crystal & symmetry & method & volume [Å³/atom] & experiment \\
\hline
trigonal Cr$_2$CsLuO$_8$ & P-3m1 & r²SCAN & 19.2 & - \\
PdSe2 & C2/m & r²SCAN & 20.6 & PdSe2 (Pbca): volume = 21.20 Å³/atom (diffraction) \\